Computed values

PtVHfSe6 (P3m1, #156) | AM05 | magnetic moment 0.00 μB/atom
erbium (Er) (P6_3/mmc, #194) | WC | magnetic moment 2.24 μB/atom [measured: saturation moment per atom = 9.1 μB (low-temperature saturation magnetization)]